DFT results

monoclinic NbTa2TiC4 in P2/m (biaxial ε_∥ = +1.5%, (001) plane) was studied in r2SCAN, where its density of states within about 0.2 eV of the Fermi level equals 0.337 states/eV per atom, its energy relative to the unstrained cell equals 9.348 meV/atom and its mean in-plane stress, positive in tension equals 9.031 GPa. Within PBEsol, orthorhombic MgAgHBr2 in Pmmm is found to have a mean electronic relative permittivity of 5.044 and a long-wavelength refractive index (mean over directions) of 2.246. Within PBEsol, trigonal AlGaInP3 in P3m1 is found to have a calculated band gap of 0.8 eV. rocksalt GeSe in Fm-3m (biaxial ε_∥ = -1.5%, (001) plane) was studied in MS2, where its energy relative to the unstrained cell equals 6.156 meV/atom and its mean in-plane stress, positive in tension equals -3.108 GPa. tetragonal Cs2ClBr in P4/mmm (biaxial ε_∥ = -1.5%, (001) plane) was studied in PBEsol, where its lowest optical phonon at the zone centre (negative if imaginary) equals 36.96 cm⁻¹, its mean electronic relative permittivity equals 3.132, its long-wavelength refractive index (mean over directions) equals 1.770 and its birefringence (extraordinary less ordinary index) equals 0.007. Within PW91, InNb2C MAX phase is found to have a density of states within about 0.2 eV of the Fermi level of 0.467 states/eV per atom. PbGeSe3 in P3m1 (+3% biaxial strain in the (0001) plane, other dimensions held) was studied in rVV10, where its density of states within about 0.2 eV of the Fermi level equals 0.539 states/eV per atom and its mean in-plane stress, positive in tension equals 2.537 GPa. orthorhombic Mg3SeTe2 in Imm2 (+1.5% [100] uniaxial strain) was studied in PBEsol, where its volume equals 31 Å³ per atom. Within PBE, rhombohedral CrAgSe2 in R3m (biaxial ε_∥ = +3%, (11-20) plane) is found to have a lattice constant a of 3.813 Å, a lattice constant c of 21.71 Å, a density of 5.963 g/cm³, a mean distance to the nearest neighbour of 2.565 Å, a shortest distance from Cr to its first shell of neighbours of 2.537 Å and a longest distance from Cr to its first shell of neighbours of 2.625 Å. In experiments on unstrained CrAgSe2 (layered R3m, ordered Ag), a = 3.684, c = 21.238 Å (powder, 300 K, hexagonal setting, X-ray diffraction). BiPSeTe2 in R3m was studied in HSE06 (remark: doubtful: the gap is so narrow that the bands may be crossed or inverted), where its calculated smallest direct gap equals 0.049 eV. Co2Pd in P-3m1 was studied in PBE, where its net magnetic moment equals 1.2 μB per atom. Within SevenNet-l3i5 (machine-learned potential), hexagonal ZrLa2N2S2 in P-6m2 is found to have a formation energy of -1.4 eV per atom. hexagonal BaSi2 in P6/mmm was studied in r2SCAN, where its calculated band gap equals 0.0 eV. In experiments on BaSi2 (orthorhombic BaSi2 type, Pnma), the band gap is 1.3 eV (300 K, indirect). Within PBEsol, orthorhombic ZrHfPbBaO6 in Pmmm is found to have a calculated band gap of 3.4 eV. Within PBEsol, cubic Ir4TiZr in F-43m (at 5 GPa) is found to have a volume of 16 Å³ per atom. Within PBEsol, WCrAlC in P63mc is found to have a density of states within about 0.2 eV of the Fermi level of 0.731 states/eV per atom. Within r2SCAN, a sheet of Sb (remark: doubtful: it relaxed to a cell whose proportions differ from the given one's by over 8%) is found to have an ionization potential of 4.2 eV. rhombohedral SnSi6C7 in R3m was studied in PET-MAD-S 1.6 (machine-learned potential), where its formation energy equals -0.1 eV per atom. alpha-Ga4GeO8 (applied [010]–[001] shear of +4.5%) was studied in LDA, where its mean electron effective mass equals 0.26 electron masses. zincblende SiGe was studied in LDA, where its longitudinal speed of sound in a polycrystal equals 6.453 km/s, its transverse speed of sound in a polycrystal equals 3.922 km/s and its elastic Debye temperature equals 470.7 K. Within PBEsol, monoclinic Sn2Cu3Ag3 in Pm (biaxial ε_∥ = -3%, (001) plane) is found to have a longest distance from Sn to its first shell of neighbours of 3.070 Å and a strain normal to the (001) plane of 4.645 %. Within LDA, orthorhombic CuInS in Cmme is found to have a volume of 25 Å³ per atom. monoclinic ZrHfSe4 in C2/m was studied in PET-OMat-S+D3(BJ) (machine-learned potential), where its volume equals 24 Å³ per atom. Within rev-vdW-DF2, TiMoS3Se in P3m1 is found to have a lattice constant a of 3.274 Å, a lattice constant c of 24.59 Å, a density of 4.642 g/cm³ and a mean distance to the nearest neighbour of 2.441 Å.